With PBE+D3(BJ), we obtain for monoclinic Sn2S3Se [Pm, #6] ((100) plane strained biaxially by +3%) a lattice constant a of 5.661 Å, a lattice constant b of 3.820 Å, a lattice constant c of 6.608 Å, a density of 4.794 g/cm³, a mean distance to the nearest neighbour of 2.633 Å and a shortest distance from Se to its first shell of neighbours of 2.721 Å.

Calculations on orthorhombic BaVF5 [Pmma, #51] with PBE+U yield a lattice constant a of 7.708 Å, a lattice constant b of 5.491 Å and a lattice constant c of 5.284 Å.

Calculations on cubic Pb2ZrNbO6 [Fm-3m, #225] with DFT (PBEsol) yield a lattice constant a of 8.182 Å, a density of 8.423 g/cm³, a mean distance to the nearest neighbour of 2.189 Å, a shortest distance from Zr to its first shell of neighbours of 2.089 Å and a longest distance from Zr to its first shell of neighbours of 2.089 Å.

With DFT (PBEsol), we obtain for orthorhombic AgCu2Al [Imm2, #44] (under uniaxial strain of -1.6% in the [001] direction) a lattice constant a of 3.710 Å, a lattice constant b of 3.798 Å, a lattice constant c of 22.82 Å, a density of 8.118 g/cm³, a mean distance to the nearest neighbour of 2.607 Å and a shortest distance from Ag to its first shell of neighbours of 2.655 Å.

Calculations on orthorhombic Ti3Nb [Imm2, #44] ((100) plane strained biaxially by -3%) with DFT (PBE) yield a lattice constant a of 2.882 Å, a lattice constant b of 9.161 Å, a lattice constant c of 5.112 Å, a density of 5.820 g/cm³, a mean distance to the nearest neighbour of 2.692 Å and a shortest distance from Ti to its first shell of neighbours of 2.676 Å.

Calculations on Ag2ZnSnTe4 [I-42m] (-3% uniaxial strain along [001]) with DFT (PBEsol) yield a lattice constant a of 6.314 Å, a lattice constant c of 12.39 Å, a density of 6.123 g/cm³, a mean distance to the nearest neighbour of 2.685 Å, a shortest distance from Ag to its first shell of neighbours of 2.708 Å and a longest distance from Ag to its first shell of neighbours of 2.708 Å.

Calculations on trigonal Zr2TiO6 [P-3m1, #164] with DFT (PBE) yield a lattice constant a of 3.579 Å, a lattice constant c of 8.605 Å, a density of 5.676 g/cm³, a mean distance to the nearest neighbour of 2.129 Å, a shortest distance from Zr to its first shell of neighbours of 2.172 Å and a longest distance from Zr to its first shell of neighbours of 2.275 Å.

Calculations on orthorhombic KBa3V4O12 [Pmmm, #47] with PBE+U yield a lattice constant a of 5.631 Å, a lattice constant b of 5.638 Å and a lattice constant c of 7.839 Å.

With DFT (PBEsol), we obtain for rhombohedral zinc metastannate [R32, #155] (under 5 GPa) a lattice constant a of 5.237 Å, a lattice constant c of 14.05 Å, a density of 6.929 g/cm³, a mean distance to the nearest neighbour of 2.016 Å, a shortest distance from Sn to its first shell of neighbours of 2.027 Å and a longest distance from Sn to its first shell of neighbours of 2.129 Å.

With DFT (PBEsol), we obtain for trigonal AuNiPdSn [P3m1, #156] ((11-20) plane strained biaxially by -1.2%) a lattice constant a of 3.973 Å, a lattice constant c of 5.072 Å, a density of 11.34 g/cm³, a mean distance to the nearest neighbour of 2.500 Å, a shortest distance from Ni to its first shell of neighbours of 2.492 Å and a longest distance from Ni to its first shell of neighbours of 2.567 Å.

Calculations on FeAsCl [Pmn21] (at 5 GPa) with DFT (PBEsol) yield a lattice constant a of 3.346 Å, a lattice constant b of 5.648 Å, a lattice constant c of 4.753 Å, a density of 6.144 g/cm³, a mean distance to the nearest neighbour of 2.227 Å and a shortest distance from Cl to its first shell of neighbours of 2.236 Å.

Calculations on Pb2SiC [Pmm2] (-3.6% uniaxial strain along [001]) with rev-vdW-DF2 yield a lattice constant a of 3.183 Å, a lattice constant b of 3.633 Å, a lattice constant c of 7.991 Å, a density of 8.167 g/cm³, a mean distance to the nearest neighbour of 2.239 Å and a shortest distance from Pb to its first shell of neighbours of 2.425 Å.

With DFT (PBE), we obtain for Te [C2/m] a lattice constant a of 7.660 Å, a lattice constant b of 4.404 Å, a lattice constant c of 5.863 Å, a density of 6.428 g/cm³, a mean distance to the nearest neighbour of 3.097 Å and a β of the conventional cell of 90.38 °. As measured, Te (hexagonal-rhombohedral, P3121) has a density of 6.24 g/cm³ (293 K).

Calculations on Cd3B2Sn3C2 [P-6m2] (+0.8% biaxial strain in the (0001) plane) with DFT (PBE) yield a lattice constant a of 3.901 Å, a lattice constant c of 14.06 Å, a density of 6.623 g/cm³, a mean distance to the nearest neighbour of 2.344 Å, a shortest distance from C to its first shell of neighbours of 2.252 Å and a longest distance from C to its first shell of neighbours of 2.495 Å.

With DFT (PBE), we obtain for defect chalcopyrite CdAl2S4 [I-4] a lattice constant a of 5.634 Å, a lattice constant c of 10.26 Å, a density of 3.005 g/cm³ and a mean distance to the nearest neighbour of 2.316 Å. In experiments on it, a = 5.553 Å (tetragonal) and the density is 3.06 g/cm³ (thiogallate).

With DFT-LDA, we obtain for B20 manganese monosilicide a lattice constant a of 4.435 Å, a density of 6.323 g/cm³, a mean distance to the nearest neighbour of 2.244 Å, a shortest distance from Mn to its first shell of neighbours of 2.244 Å and a longest distance from Mn to its first shell of neighbours of 2.720 Å. As measured, MnSi (P213) has a = 4.557 Å (cubic) and a density of 5.9 g/cm³ (288 K).

Calculations on PbBi2Te4 [I-4m2] (at 1.5 GPa) with DFT (PBE) yield a lattice constant a of 6.313 Å, a lattice constant c of 12.55 Å, a density of 7.537 g/cm³, a mean distance to the nearest neighbour of 3.126 Å, a shortest distance from Te to its first shell of neighbours of 3.084 Å and a longest distance from Te to its first shell of neighbours of 3.194 Å. Measurements on PbBi2Te4 (trigonal, R-3m) at ambient pressure find a density of 7.92 g/cm³.

With DFT (PBEsol), we obtain for a 2D sheet of HZO (+1% in-plane uniaxial strain perpendicular to the shortest lattice vector) a lattice constant a of 3.221 Å, a lattice constant b of 5.649 Å, a mean distance to the nearest neighbour of 2.093 Å, a height between the outermost atoms of 1.909 Å, a shortest distance from O to its first shell of neighbours of 2.090 Å and a longest distance from O to its first shell of neighbours of 2.122 Å.

With DFT-LDA, we obtain for orthorhombic Sn3SO6 [Cmcm, #63] (under 2 GPa) a lattice constant a of 9.848 Å, a lattice constant b of 11.07 Å, a lattice constant c of 5.555 Å, a density of 5.312 g/cm³, a mean distance to the nearest neighbour of 1.822 Å and a mean distance from the Sn site to its first shell of neighbours of 2.285 Å. In experiments on Sn3SO6 (orthorhombic) at ambient pressure, the density is 4.51 g/cm³ (calculated from X-ray cell).

With rVV10, we obtain for rhombohedral Ta2Si4C5 [R-3m, #166] a lattice constant a of 3.100 Å, a lattice constant c of 45.82 Å, a density of 6.980 g/cm³ and a mean distance to the nearest neighbour of 1.970 Å.

Calculations on cubic Ru3RhAl4 [Im-3m, #229] with DFT (PBE) yield a lattice constant a of 6.003 Å, a density of 7.891 g/cm³ and a mean distance to the nearest neighbour of 2.599 Å.

Calculations on cubic ReO3 [Pm-3m] with DFT (PBE) yield a lattice constant a of 3.770 Å, a density of 7.256 g/cm³ and a mean distance to the nearest neighbour of 1.885 Å. Measurements on it find a = 3.751 Å (ReO3 type) and a density of 7.38 g/cm³ (D0_9).

Calculations on rhombohedral lanthanum orthoferrite with DFT (PBE) yield a lattice constant a of 5.622 Å, a lattice constant c of 13.47 Å, a density of 6.556 g/cm³, a mean distance to the nearest neighbour of 2.093 Å, a shortest distance from La to its first shell of neighbours of 2.395 Å and a longest distance from La to its first shell of neighbours of 2.395 Å. Measurements on LaFeO3 (orthorhombic perovskite, Pbnm setting, Pnma) find a density of 6.656 g/cm³ (X-ray density).

With DFT (PBEsol), we obtain for tetragonal EuNb2O6 [P4/mmm, #123] a lattice constant a of 3.918 Å, a lattice constant c of 7.924 Å, a density of 5.922 g/cm³, a mean distance to the nearest neighbour of 2.038 Å, a shortest distance from Nb to its first shell of neighbours of 1.910 Å and a longest distance from Nb to its first shell of neighbours of 2.052 Å.

Calculations on orthorhombic Rb3LiV2O7 [C222_1, #20] with PBE+U yield a lattice constant a of 6.615 Å, a lattice constant b of 9.923 Å and a lattice constant c of 14.56 Å.

With PBE+D3(BJ), we obtain for AlB3N3As [Pmm2] a lattice constant a of 2.728 Å, a lattice constant b of 6.276 Å, a lattice constant c of 6.188 Å, a density of 2.764 g/cm³ and a mean distance to the nearest neighbour of 1.490 Å.

With DFT (PBE), we obtain for hexagonal La2BiAlO6 [P-6m2, #187] a lattice constant a of 3.900 Å, a lattice constant c of 12.20 Å, a density of 6.302 g/cm³ and a mean distance to the nearest neighbour of 2.161 Å.

Calculations on monoclinic molybdenum sulfide selenide [C2/m, #12] with r²SCAN+D3(BJ) yield a lattice constant a of 26.04 Å, a lattice constant b of 3.235 Å, a lattice constant c of 5.591 Å, a density of 5.955 g/cm³, a mean distance to the nearest neighbour of 2.440 Å and a β of the conventional cell of 101.3 °.

Calculations on CsFeCrF6 [Imma] with PBE+U yield a lattice constant a of 7.436 Å, a lattice constant b of 7.536 Å and a lattice constant c of 10.71 Å.

Calculations on B2 MgAg (under 4 GPa) with DFT (PBEsol) yield a lattice constant a of 3.228 Å, a density of 6.526 g/cm³, a mean distance to the nearest neighbour of 2.795 Å, a shortest distance from Mg to its first shell of neighbours of 2.795 Å, a longest distance from Mg to its first shell of neighbours of 2.795 Å and a change in volume of -4.717 %. Measurements on MgAg (beta', Pm-3m) at ambient pressure find a density of 6.111 g/cm³ (single crystal, 77 K). Measurements on MgAg (Pm-3m) at ambient pressure find a = 3.302 Å (diffraction).

With DFT (PBE), we obtain for trigonal V3Co2NiSi3 [P3m1, #156] (under uniaxial strain of -0.8% in the [1-100] direction) a lattice constant a of 3.805 Å, a lattice constant c of 9.665 Å, a density of 5.640 g/cm³, a mean distance to the nearest neighbour of 2.326 Å, a shortest distance from Ni to its first shell of neighbours of 2.327 Å and a longest distance from Ni to its first shell of neighbours of 2.583 Å.

Calculations on MnP-type NiSi [Pnma] (-0.5% uniaxial strain along [010]) with DFT (PBEsol) yield a lattice constant a of 5.149 Å, a lattice constant b of 3.299 Å, a lattice constant c of 5.562 Å, a density of 6.101 g/cm³, a mean distance to the nearest neighbour of 2.266 Å and a shortest distance from Ni to its first shell of neighbours of 2.266 Å. In the lab, NiSi (Pnma) shows a = 5.182, b = 3.334, c = 5.619 Å (powder X-ray diffraction, on the paper's own axes). In the lab, unstrained NiSi (Pnma) shows a density of 5.92 g/cm³.